Computed values

orthorhombic NiCo$_4$Y in Cmmm, orthorhombic; MACE-MPA-0 (machine-learned potential); formation energy: -0.13 eV per atom
trigonal Ga$_2$BaH$_2$ in P-3m1, trigonal, Al$_{\mathrm{Ga}}$ center, 1 in 12; GGA-PBEsol; substitution energy: 0.25 eV
C40 niobium disilicide, Ta$_{\mathrm{Nb}}$ center, 11.1% Ta; GGA-PBEsol; density of states within about 0.4 eV of the Fermi level: 0.323 states/eV per atom
PdTeSe in P3m1, (11-20) surface, 5.9 Å film; LDA; work function: 5.25 eV
orthorhombic Nb$_2$CN in Pmmn, orthorhombic, (001) slab, 6.3 Å film; PET-OMAD-S (machine-learned potential); surface energy: 1.97 J/m²
L12 Fe3Pd in Pm-3m, (111) surface, 8.6 Å film; revPBE; density of states within about 0.2 eV of the Fermi level: 1.238 states/eV per atom; spin polarisation near the Fermi level: -74.64 %; largest spin moment on one atom: 2.910 μB
monoclinic Ta$_2$ZrCaO$_8$ in C2, monoclinic, v$_{\mathrm{Ta}}^{×}$ center (site 2 of 2), 24-atom cell; GGA-PBE; calculated gap between filled and empty levels: 0.000 eV
trigonal hafnium(IV) telluride (HfTe$_2$) in P-3m1, trigonal, freestanding sheet, 2 layers; PBE+D3(BJ); cleavage energy: 0.54 J/m²
monoclinic Bi$_4$PO$_4$Cl in C2/m, monoclinic; GGA-PBE; mean distance from Bi to its 3 nearest neighbours: 2.327 Å
simple cubic germanium; r²SCAN; density of states within about 0.2 eV of the Fermi level: 0.437 states/eV per atom; mean Fermi velocity: 14.54 10⁵ m/s
orthorhombic zinc(II) oxide (ZnO) in Imm2, orthorhombic, v$_{\mathrm{O}}^{×}$ center, under -4.5% of biaxial strain in the (110) plane, 32-atom cell; GGA-PBEsol; mean outward shift of the defect site's first shell of neighbours: -0.249 Å; largest shift of a host atom: 0.310 Å
wurtzite gallium(III) nitride, (10-10) slab, 5.5 Å film; PBE0@PBE; ionization potential: 6.96 eV [measured: GaN (P63mc): ionisation energy = 7.5 eV (p-type; sum of electron affinity and band gap)]
hcp Al in P63/mmc, (11-20) surface, 5.7 Å film; EAM (force field); surface energy: 0.78 J/m² [measured: Al (Fm-3m): mean surface energy = 1.08 J/m² (solid at melting point)]
r-BN in R3m, sheet, 4 layers; rev-vdW-DF2; cleavage energy: 0.39 J/m²
Zr3CN2 in I4/mmm; PET-OMat-S (machine-learned potential) (remark: without LO-TO splitting); highest zone-center phonon frequency: 541 cm⁻¹
orthorhombic molybdenum digermanide (MoGe$_2$) in Pnma, orthorhombic, (001) slab, 8.5 Å film; GGA-PBEsol; work function: 4.04 eV
wurtzite cadmium(II) oxide; r²SCAN; lattice constant a: 3.665 Å; lattice constant c: 5.663 Å
ordered Ga$_{0.5}$Al$_{0.5}$Te, Ga$_{\mathrm{Te}}^{×}$ center (next to 3 Ga) in a sheet, under -0.8% of biaxial strain in its plane, 36-atom cell; HSEsol (remark: doubtful); electron affinity: 4.71 eV
CuAu-ordered GaP$_{0.5}$As$_{0.5}$, P$_{\mathrm{i}}^{×}$ center, 32-atom cell; GGA-PBE; net spin moment of the cell: 0.938 μB; largest spin moment on one atom: 0.287 μB
TiAl in C2/m, (001) surface, 17.3 Å film; GGA-PBEsol; mean distance to the nearest neighbour: 2.721 Å; distance between the film's outermost nuclei: 15.05 Å; shortest distance between two atoms: 2.704 Å
rhombohedral InSbSe$_3$ in R3m, rhombohedral; HSE06; calculated smallest direct gap: 0.720 eV [measured: InSbSe3 (Pnma): band gap = 0.92 eV (optical measurement)]
Ruddlesden–Popper Zr$_2$Ba$_3$O$_7$; HSEsol; calculated widest gap near the Fermi level: 4.608 eV; calculated gap between filled and empty levels: 4.608 eV
Mn2IrAu in P4/mmm; GGA-PBE (remark: not the ground state; doubtful: it includes the strain energy of another functional's geometry); formation energy: -0.04 eV per atom
hexagonal tungsten(IV) oxide (WO$_2$) in P6$_3$/mmc, hexagonal; PBEsol+U; calculated widest gap near the Fermi level: 1.032 eV; calculated gap between filled and empty levels: 1.032 eV
pyrite-type silicon diphosphide in Pa-3, cubic; GGA-PBEsol; density of states within about 0.4 eV of the Fermi level: 0.135 states/eV per atom
cubic SnPtMgLi in F-43m, cubic, v$_{\mathrm{Pt}}^{×}$ center, 32-atom cell; RPBE; density of states within about 0.4 eV of the Fermi level: 0.264 states/eV per atom
beta-lead difluoride, (111) slab, 6.8 Å film; LDA; electron affinity: 2.41 eV
monoclinic BiPTa$_2$O$_4$S$_4$ in Cm, monoclinic; GLLB-SC; calculated smallest direct gap: 3.655 eV
InLuAsCl, As$_{\mathrm{In}}^{×}$ center in a sheet, 36-atom cell; WC (remark: doubtful); ionization potential: 3.90 eV
Na2Ge2Se5 in Cmcm; PBE+D3(BJ); calculated widest gap near the Fermi level: 1.633 eV; calculated gap between filled and empty levels: 1.633 eV
wurtzite aluminium nitride in P6$_3$mc, hexagonal, (10-10) slab, 8.1 Å film; PBE+D3(BJ); calculated band gap: 2.52 eV [measured: bulk AlN (wurtzite, P63mc): band gap = 6.1 eV (0 K)]
monoclinic yttrium orthoniobate (YNbO$_4$) in P2$_1$/c, monoclinic; GGA-PBE; formation energy: -3.12 eV per atom